Calculated properties

We ran vdW-DF-cx on ordered Sn₀.₂₅Ge₀.₇₅O₂ (Immm) and found that its hole effective mass (harmonic mean over directions) is 1.369 mₑ.
When TaMoCN (P3m1) (under +2.4% shear between [0001] and [1-100]) is calculated with revTPSS, the density of states N(E) averaged over approximately EF ± 0.2 eV is 0.261 states/eV per atom and the mean Fermi speed is 3.569 10⁵ m/s.
When SnMoTe₄ (P2₁/m) is calculated with DFT-LDA, the density of states N(E) averaged over approximately EF ± 0.4 eV is 0.632 states/eV per atom.
We ran DFT (PBEsol) on SrCaHfIrO6 (I-4) (+1.5% uniaxial strain along [100]) and found that its cell parameter along the c axis is 8.026 angstrom, its crystal density is 7.891 g/cc, its mean NN distance is 2.101 angstrom, its shortest O–neighbor distance in the first coordination shell is 1.985 angstrom, its maximum first-shell O–neighbour separation r_max is 2.051 angstrom and its average Poisson strain is -0.480 %.
We ran DFT-LDA on ordered Hf₀.₅Zr₀.₅Cl₂F₂ (P2) and found that its formation energy from the elements is -3.15 eV atom⁻¹.
We ran MACE-MPA-0 (machine-learned potential) on TaNiSi (F-43m) and found that its formation energy from the elements is -0.36 eV atom⁻¹.
When HfTi₆N₇ (C2/m) is calculated with GFN1-xTB (tight binding), the volume is 9.3 Å³/atom.
We ran PBEsol+D3 on ordered ZnS₀.₆Te₀.₄ (R3m) and found that its electron effective mass is 0.11 mₑ.
When KCeTiO4 (P4/nmm) is calculated with MACE-MPA-0 (machine-learned potential), the stiffness matrix element C44 is 35.54 GPa, the νH is 0.280, the polycrystalline longitudinal elastic wave velocity vl is 5.465 km s⁻¹, the transverse sound velocity vt of the polycrystalline aggregate is 3.020 km s⁻¹ and the elastic Debye temperature θD is 410.8 K.
We ran DFT (PBE) on Cs3Bi (Fm-3m) and found that its calculated direct gap Eg,dir is 0.535 eV.
We ran PET-OMAD-S (machine-learned potential) on K5Cl3Br2 (R-3m) and found that its softest optical mode frequency at q = 0 (negative if unstable) is 37.59 cm⁻¹.
When SbNiTe₃ (C2/m) (under 4.5 GPa pressure) is calculated with r2SCAN+rVV10, the calculated VBM–CBM gap is 0.00 eV.
When Cu₂CdSnO₄ (C2/m) is calculated with MACE-MPA-0 (machine-learned potential), the softest optical mode frequency at q = 0 (negative if unstable) is 65.78 cm⁻¹.
We ran DFT (r2SCAN) on NaNiGe₂O₆ (C2/c) and found that its net magnetic moment μ is 0.10 Bohr magnetons per atom.
When Sr₂MoCrO₆ (P4/mmm) (+2% equibiaxial strain in (001), other strain components zero) is calculated with DFT (PBE) (remark: not the ground state), the density of states N(E) averaged over approximately EF ± 0.2 eV is 0.327 states/eV per atom, the spin polarization near the Fermi level is 12.19 % and the max. atomic spin moment ms is 2.317 μ_B.
When ZnSnO₂ (P4mm) (under 6 GPa pressure) is calculated with rev-vdW-DF2, the a is 3.836 angstrom, the cell parameter along the c axis is 3.932 angstrom, the crystal density is 6.203 g/cc, the mean NN distance is 2.058 angstrom, the shortest Zn–neighbor distance in the first coordination shell is 2.005 angstrom and the maximum first-shell Zn–neighbour separation r_max is 2.005 angstrom.
We ran PET-OMat-S (machine-learned potential) on Mo₃SiC₄ (P-43m) and found that its formation energy from the elements is 0.42 eV atom⁻¹.
When ordered AlSb₀.₇₅As₀.₂₅ (P-43m) is calculated with AM05, the hole effective mass (harmonic mean over directions) is 0.160 mₑ.
We ran MACE-MPA-0+D3(BJ) (machine-learned potential) on ordered Sn₀.₂Si₀.₈C (I-4m2) and found that its stiffness matrix element C44 is 164.2 GPa.
When TaPO₅ (C2/c) (biaxially strained by -3.6% in the (100) plane) is calculated with mBJ, the calculated direct gap Eg,dir is 5.131 eV.
When K₄SnS₄ (P-43m) is calculated with DFT (PBE), the softest optical mode frequency at q = 0 (negative if unstable) is 43.81 cm⁻¹ and the ⟨ε∞⟩ is 3.571.
When ordered Ge₀.₅Si₀.₅O₂ (Cmmm) (uniaxial strain ∥ [100]: +0.75%) is calculated with PET-MAD-S 1.6+D3(BJ) (machine-learned potential), the strain energy Es is 0.748 meV/atom and the uniaxial stress (tension positive) is 3.707 GPa.
When B2 MgSc (Pm-3m) (+2% strain along [110], no Poisson relaxation) is calculated with DFT (PBEsol), the density of states N(E) averaged over approximately EF ± 0.2 eV is 1.250 states/eV per atom, the mean Fermi speed is 3.032 10⁵ m/s, the strain energy Es is 2.971 meV/atom and the uniaxial stress (tension positive) is 2.101 GPa.
We ran RPBE on Mn₃SnC (Pm-3m) and found that its density of states N(E) averaged over approximately EF ± 0.2 eV is 0.805 states/eV per atom, its spin polarization near the Fermi level is -34.29 % and its max. atomic spin moment ms is 1.154 μ_B. In the lab, it shows an ordered moment of 2.4 μB (cubic antiperovskite, powder, for Mn, neutron diffraction).
When Ga2AsSb (Ima2) is calculated with DFT (PBE), the crystal density is 5.196 g/cc, the mean NN distance is 2.548 angstrom, the a is 8.469 angstrom, the b-axis length is 8.473 angstrom and the cell parameter along the c axis is 11.98 angstrom.
We ran PET-OMat-S (machine-learned potential) on KLaSi4 (Pmmm) and found that its softest optical mode frequency at q = 0 (negative if unstable) is 69.72 cm⁻¹.
We ran PET-OMat-S+D3(BJ) (machine-learned potential) on In₃P₂As (P3m1) (remark: without LO-TO splitting) and found that its highest-frequency Γ mode without LO–TO splitting is 321 cm⁻¹.
We ran DFT (PBE) on ordered WGe₀.₅Si₁.₅ (Amm2) (uniaxial strain ∥ [100]: -2%) (remark: doubtful: the k-mesh, or the interpolation on it, may be too coarse) and found that its density of states N(E) averaged over approximately EF ± 0.2 eV is 0.136 states/eV per atom.
When W₂MoS₆ (Cm) is calculated with GFN1-xTB (tight binding), the volume is 17.1 Å³/atom.
When Lu2AsBi (R-3m) is calculated with PBE+D3 (remark: without LO-TO splitting), the highest-frequency Γ mode without LO–TO splitting is 165 cm⁻¹.
When LiNbO3-type LiTaO₃ (uniaxial strain ∥ [11-20]: -1.5%) is calculated with PET-MAD-S 1.6+D3(BJ) (machine-learned potential), the volume is 10.2 Å³/atom. Experiment gives unstrained LiTaO3 (R3c) a volume of 10.57 Å³/atom (293 K, diffraction).
We ran PET-OMat-S (machine-learned potential) on TaC (P-62m) and found that its GH is 131.1 GPa, its E_Hill is 336.8 GPa, its stiffness matrix element C11 is 400.8 GPa, its stiffness matrix element C12 is 192.1 GPa, its stiffness matrix element C13 is 142.3 GPa and its stiffness matrix element C33 is 607.7 GPa. When TaC (B1, Fm-3m) is measured, the shear modulus is 220 GPa (300 K). When TaC (Fm-3m) is measured, the Young's modulus is 560 GPa.